DFT results

| formula | symmetry | theory | result | measured |
|---|---|---|---|---|
| Ca2Sn3O8 | C2/m | r2SCAN | net magnetization 0.00 μB per atom | - |
| Li3As4O12 | P-1 | HSE06 | calculated E_g 4.50 eV | - |
| Cs2AuH2 | P21/m | r2SCAN+rVV10 | volumetric mass density 5.01 g/cc; signed distance to the hull of all other phases (positive above) 44 meV/atom; atomisation energy per atom 2.28 eV per atom | - |
| Ta2PdB | Cmcm | PBEsol | volumetric mass density 14.59 g/cc; signed distance to the hull of all other phases (positive above) 51 meV/atom; density of states at the Fermi level 0.44 per eV per atom | - |
| HfTaSi (001) surface | I4/mmm | r2SCAN | γ_surf 2.07 J m⁻² | - |
| Tl2Pb2Te3 | R-3m | r2SCAN | average volume per atom 35.6 Å3/atom | - |
| Hf2ZrTi2Os5Ir5Al5 | I-4m2 | HSE06 | calculated minimum vertical gap between the valence and conduction bands 1.07 eV; calculated band-gap energy (incl. SOC) 0.90 eV | - |
| Cu2MgAl3PS5 | P-4m2 | r2SCAN | net magnetization 0.00 μB per atom | - |
| CsCl-type DyMg (100) surface | - | r2SCAN | γ_surf 1.03 J m⁻² | - |
| Cd2ZnPSCl | Cc | r2SCAN | K_0 39 GPa | - |
| RbTi10O3N8 | R-3m | r2SCAN+rVV10 | average volume per atom 10.1 Å3/atom | - |
| spinel cadmium orthosilicate | - | r2SCAN | K_0 176 GPa | Cd2SiO4 (Fddd): bulk modulus = 119.5 GPa (by diffraction, on a single crystal) |